r2SCAN meta-GGA predicts that ScGaN2 (space group Pna21) has a volume of 12.8 Å³/atom. r2SCAN meta-GGA gives ScTi2N (space group Cmmm) a volume of 15.1 Å³/atom. r2SCAN+rVV10 gives Pd2Se3 (space group Pmmn) a volume of 23.7 Å³/atom. r2SCAN meta-GGA gives Fe4CoGa (space group P4/mmm) a volume of 11.9 Å³/atom. r2SCAN meta-GGA gives PtAlO4 (space group I41md, no. 109) a volume of 9.9 Å³/atom. r2SCAN+rVV10 gives Pb4La2O7 (space group P-1, no. 2) a volume of 19.4 Å³/atom. In the lab, it shows a volume of 19.57 Å³/atom (293 K, diffraction). optB86b-vdW predicts that tsumoite (BiTe) has a volume of 34.7 Å³/atom. Experiment gives it a volume of 33.94 Å³/atom (diffraction). r2SCAN+rVV10 predicts that Ti3O3N2 (space group Cmcm, no. 63) has a volume of 11.3 Å³/atom. r2SCAN+U predicts that Li2BaMnV2O8 (space group P-3, no. 147) has a volume of 12.5 Å³/atom. Experimentally, Li2BaMnV2O8 (P-3) has a volume of 12.64 Å³/atom (293 K, diffraction). r2SCAN meta-GGA predicts that CuPdF4 (space group C2/m, no. 12) has a volume of 12.8 Å³/atom. r2SCAN meta-GGA predicts that TaMo2 (space group I4/mmm, no. 139) has a volume of 16.3 Å³/atom. r2SCAN+rVV10 predicts that Cu2GeTeSe2 (space group Cmc21, no. 36) has a volume of 22.8 Å³/atom. r2SCAN meta-GGA gives MgHgZn2Se4 (space group I-42m, no. 121) a volume of 25.1 Å³/atom. r2SCAN meta-GGA gives In3Sb5O12 (space group I-43m, no. 217) a volume of 14.8 Å³/atom. r2SCAN meta-GGA gives HoHfB4 (space group P6/mmm, no. 191) a volume of 10.8 Å³/atom. r2SCAN+rVV10 gives Sc5AsSe5 (space group C2/m, no. 12) a volume of 21.7 Å³/atom.